Simulation summary

Calculations on O3 Pb1 Zr1 (R-3c) with DFT-HSE06 yield a calculated Eg of 3.80 eV.
With DFT-r2SCAN, we obtain for Cr6 In6 N1 P2 (C2/m) a calculated Eg of 0.00 eV.
Calculations on C5 Sn4 W1 (P3m1) with DFT-HSE06 yield a calculated Eg of 0.00 eV.
With DFT-HSE06, we obtain for CuCrCl3Br (P1) (remark: not the ground state) a calculated Eg of 1.91 eV.
With r²SCAN50, we obtain for O7 Sb2 Zn2 (C2/m) a calculated Eg of 6.87 eV.
Calculations on C3 P1 V6 (R3) with HSE12 yield a calculated Eg of 0.00 eV.
Calculations on Al5 Co1 Ni1 Ti4 (Pm) (-3% biaxial strain in the (010) plane) with DFT-PBEsol yield a calculated Eg of 0.00 eV.
With MS-B86bl, we obtain for Pb7 Se4 Sn1 Te4 (Pm) (-2.4% biaxial strain in the (010) plane) (remark: doubtful: the gap is so narrow that the bands may be crossed or inverted) a calculated Eg of 0.06 eV.
Calculations on Cs1 S2 Sc1 (P6₃/mmc) (on the lattice of CsTmS2) with DFT-r2SCAN yield a calculated Eg of 2.16 eV.
With DSH, we obtain for Br1 Cl1 Ge1 (C2/m) (at 4 GPa) a calculated Eg of 3.32 eV.
Calculations on Ga2 Te5 (Cmc2₁) (-0.8% uniaxial strain along [100]) with HSE06+D3 yield a calculated Eg of 1.34 eV. When Ga2 Te5 (I4/m) is measured, the smallest direct gap is 1.36 eV (film, optical absorption corrected for scattering).
Calculations on Ni1 Pt1 (Pmmn) with DFT-r2SCAN yield a calculated Eg of 0.00 eV. Experiment gives Pt0.5Ni0.5 (alloy, disordered fcc, Fm-3m) a band gap of 0 eV (a metal, no gap).
With r²SCAN+rVV10, we obtain for Mo4 S6 Se4 Sn1 (P3m1) (at 0.5 GPa) a calculated Eg of 0.00 eV.
Calculations on Co1 Fe6 Ir1 Ti8 (I4/mmm) with DFT-r2SCAN (remark: doubtful) yield a calculated Eg of 0.00 eV.
Calculations on Heusler MnIr₂Ga with DFT-r2SCAN yield a calculated Eg of 0.00 eV.
With WC, we obtain for Ag1 Au6 Pt1 (I4/mmm) a calculated Eg of 0.00 eV.